crystal & space group & case & theory & remark & result & observed \\
\hline
tetragonal ordered InP$_{0.5}$As$_{0.5}$ & P$\bar{4}$m2 & - & RPBE & - & lowest optical phonon at the zone centre (negative if imaginary) 55.59 cm⁻¹ & - \\
B2 AuMg & Pm-3m & - & EAM (force field) & - & elastic constant C11 86.19 GPa; elastic constant C12 103.2 GPa; elastic constant C44 65.94 GPa & - \\
SbSeTe$_2$Y & - & sheet & PBEsol & doubtful & ionization potential 5.97 eV & - \\
zinc telluride & - & - & GW (G0W0@PBE) & - & calculated smallest direct gap 2.144 eV & band gap = 2.2 eV (cubic, 298 K) \\
tetragonal lead aluminum telluride PbAl$_2$Te$_4$ & I422 & - & rev-vdW-DF2 & - & elastic constant C13 17.52 GPa; elastic constant C33 73.18 GPa; elastic constant C44 16.16 GPa; Poisson's ratio (Hill average) 0.302; longitudinal speed of sound in a polycrystal 2.934 km/s; transverse speed of sound in a polycrystal 1.563 km/s & - \\
rock-salt zirconium mononitride & Fm$\bar{3}$m & - & r²SCAN & - & elastic constant C33 556.6 GPa; elastic constant C44 124.1 GPa; Poisson's ratio (Hill average) 0.249; longitudinal speed of sound in a polycrystal 8.094 km/s; transverse speed of sound in a polycrystal 4.678 km/s; elastic Debye temperature 674.2 K & C44 = 138 GPa (rock salt), Poisson's ratio = 0.25, Debye temperature = 515 K (calorimetric, heat capacity) \\
w-BN & P63mc & +3.38% shear strain between [1-100] and [11-20] & GW (G0W0@PBE) & - & calculated smallest direct gap 9.947 eV & BN (hexagonal (layered), P63/mmc): smallest direct gap = 6.42 eV (film, 300 K, photocurrent excitation spectroscopy) \\
tetragonal F$_2$OP$_2$Sr$_2$Ti$_2$ & I4/mmm & - & BLYP & - & energy of formation -2.51 eV per atom & - \\
orthorhombic AsIPbZn & Pmm2 & - & TPSS & doubtful: it includes the strain energy of another functional's geometry & energy of formation -0.11 eV per atom & - \\
hexagonal ordered AlSe$_{0.5}$S$_{0.5}$ & P$\bar{6}$m2 & - & r²SCAN & - & hole mass (harmonic mean over directions) 0.544 m_e & - \\
Ti & R-3m & - & GFN1-xTB (tight binding) & - & volume 18.3 Å³ per atom & Ti (P63/mmc): volume = 17.64 Å³/atom (diffraction) \\
VReS4 & - & sheet, -1% biaxial strain in its plane & LDA (VWN) & - & mean electron mass 0.53 electron masses & - \\